Simulation summary

rock-salt cadmium sulfide, Lu_Cd center, 3.7% Lu | HSE06 hybrid DFT | calculated widest gap near the Fermi level: 1.300 eV | calculated gap between filled and empty levels: 0.000 eV [observed: undoped CdS (hexagonal, P63mc): band gap = 2.42 eV]
SrCa₃Sn₄O₁₂ [No. 6], V_O⁰ center (site 3 of 8), 40-atom cell | TM | calculated widest gap near the Fermi level: 1.393 eV | calculated gap between filled and empty levels: 1.393 eV
PbCd₇S₈ [No. 38] | HSE06 hybrid DFT | calculated widest gap near the Fermi level: 1.418 eV | calculated gap between filled and empty levels: 1.418 eV
BaWO₄ (barium tungstate) [No. 11], S_O center (site 2 of 3), 1 in 16 | revTPSS | calculated widest gap near the Fermi level: 2.494 eV | calculated gap between filled and empty levels: 2.494 eV
MgAg₂SiSe₄ [No. 121] | HSE06 hybrid DFT | calculated widest gap near the Fermi level: 1.815 eV | calculated gap between filled and empty levels: 1.815 eV
Cs2PoI6 [Fm-3m], Bi substituting for Po, 1 in 4 | BEEF-vdW (remark: doubtful: the moment doesn't fit the electron count, so bands are partly filled on this k-mesh) | calculated widest gap near the Fermi level: 1.601 eV | calculated gap between filled and empty levels: 0.000 eV
Pb5CdSe3Te3 [P3m1], S substituting for Te (site 3 of 3), 1 in 12 | r2SCAN0 | calculated widest gap near the Fermi level: 1.630 eV | calculated gap between filled and empty levels: 1.630 eV
CaTeO4 [I41/a], neutral Ca interstitial, 24-atom cell | r2SCAN meta-GGA | calculated widest gap near the Fermi level: 2.473 eV | calculated gap between filled and empty levels: 2.473 eV
CaIn₂SnO₆ [No. 146], Fᵢ⁰ center, 30-atom cell | DD-r2SCANH | calculated widest gap near the Fermi level: 2.754 eV | net spin moment of the cell: 1 μB | largest spin moment on one atom: 0.255 μB
GaAl₇P₇As [No. 8], Ge_Al center (site 1 of 7), 1 in 14 | MGGAC | calculated widest gap near the Fermi level: 1.881 eV | calculated gap between filled and empty levels: 0.000 eV
NaBa₄CuC₂O₁₀ [No. 121], Oᵢ⁰ center, 36-atom cell | HSE06 hybrid DFT | calculated widest gap near the Fermi level: 2.855 eV | calculated gap between filled and empty levels: 2.855 eV
CaPd₃S₄ [No. 223], P_S center, 1 in 16 | CAM-B3LYP | calculated widest gap near the Fermi level: 2.047 eV | calculated gap between filled and empty levels: 2.047 eV | net spin moment of the cell: 1 μB | largest spin moment on one atom: 0.460 μB
In₂Al₄P₅Sb [No. 156], Inᵢ⁰ center, 36-atom cell | HSE06 hybrid DFT | calculated widest gap near the Fermi level: 1.031 eV | calculated gap between filled and empty levels: 0.000 eV
Tl₂HgSiSe₄ [No. 121], V_Si⁰ center, 32-atom cell | HSE06 hybrid DFT | calculated widest gap near the Fermi level: 1.221 eV | calculated gap between filled and empty levels: 1.221 eV
InAlPSb [No. 17] | optB86b-vdW | calculated widest gap near the Fermi level: 0.294 eV | calculated gap between filled and empty levels: 0.294 eV
Na₂HSI [No. 2], Se_S center, 1 in 6 | DD-RSH-CAM | calculated widest gap near the Fermi level: 5.727 eV | calculated gap between filled and empty levels: 5.727 eV
HfSnGe₂O₈ [No. 6], S_O center (site 6 of 8), 1 in 32 | DD-RSH-CAM | calculated widest gap near the Fermi level: 3.643 eV | calculated gap between filled and empty levels: 3.643 eV
ZnMoO4, Cd substituting for Zn in a sheet, 1 in 6 | HISS | calculated widest gap near the Fermi level: 5.124 eV | calculated gap between filled and empty levels: 5.124 eV
HfGe₅N₈ [No. 166], P_N center (next to 4 Ge), 1 in 16 | HSE06 hybrid DFT | calculated widest gap near the Fermi level: 1.315 eV | calculated gap between filled and empty levels: 1.315 eV
Zn₃Ta₂O₈ [No. 15], Cd_Zn center (site 1 of 2), 1 in 6 | DFT-LDA | calculated widest gap near the Fermi level: 3.374 eV | calculated gap between filled and empty levels: 3.374 eV [observed: undoped Zn3Ta2O8 (C2/c): band gap = 4.5 eV (powder, UV-Vis diffuse reflectance)]
Mg3Cd2ZnTe6 [P-4m2], As substituting for Te (site 2 of 3), 1 in 24 | HSE06 hybrid DFT (remark: doubtful) | calculated widest gap near the Fermi level: 1.897 eV | net spin moment of the cell: 1 μB | largest spin moment on one atom: 0.299 μB
chalcopyrite copper indium telluride, Ga_Cu center, 1 in 8 | HSE06 hybrid DFT | calculated widest gap near the Fermi level: 0.403 eV | largest spin moment on one atom: 0.000 μB [observed: undoped CuInTe2 (chalcopyrite, I-42d): band gap = 0.95 eV (298 K)]
CuBC₄N₄ (copper(I) tetracyanoborate) [No. 215], Se_N center, 25% Se | PBEsol+SOC (remark: doubtful: the cells may differ in a second way, such as a distortion that only some of them made, so their differences needn't come from the stated change) | calculated widest gap near the Fermi level: 1.774 eV | calculated gap between filled and empty levels: 0.000 eV
zircon lutetium orthovanadate, Ga_V center, 1 in 6 | DD-PBE0 | calculated widest gap near the Fermi level: 3.125 eV | calculated gap between filled and empty levels: 0.000 eV | net spin moment of the cell: 2 μB | largest spin moment on one atom: 0.409 μB [observed: undoped LuVO4 (I41/amd): band gap = 3.76 eV (optical absorption)]
Al₆PAs₅ [No. 115], As_Al⁰ center (site 2 of 3), 48-atom cell | B1WC | calculated widest gap near the Fermi level: 0.440 eV | calculated gap between filled and empty levels: 0.440 eV
Cs2Al2As2O9 [P-1], P substituting for As, 1 in 8 | PBE0-1/3 | calculated widest gap near the Fermi level: 7.520 eV | calculated gap between filled and empty levels: 7.520 eV
Al₃PSb₂ [No. 156] | HISS | calculated widest gap near the Fermi level: 1.266 eV | calculated gap between filled and empty levels: 1.266 eV
In₂GaAl₃As₆ [No. 156] | DFT (PBEsol) | calculated widest gap near the Fermi level: 0.341 eV | calculated gap between filled and empty levels: 0.341 eV
Rb₃WO₃F₃ [No. 146], As_O center, 1 in 9 | optB88-vdW | calculated widest gap near the Fermi level: 1.387 eV | calculated gap between filled and empty levels: 0.213 eV
antifluorite sodium selenide | HSE06 hybrid DFT | calculated widest gap near the Fermi level: 3.023 eV | calculated gap between filled and empty levels: 3.023 eV
titanite-type CaGe₂O₅ [No. 15], Ga_Ge center (6-fold site), 1 in 8 | DD-PBE0 (remark: doubtful: the k-mesh, or the interpolation on it, may be too coarse) | calculated widest gap near the Fermi level: 3.710 eV | calculated gap between filled and empty levels: 0.000 eV
NbV₃O₁₀ [No. 6] | DFT (PBEsol) (remark: doubtful: it relaxed to a cell whose proportions differ from the given one's by over 8%) | calculated widest gap near the Fermi level: 1.365 eV | calculated gap between filled and empty levels: 1.365 eV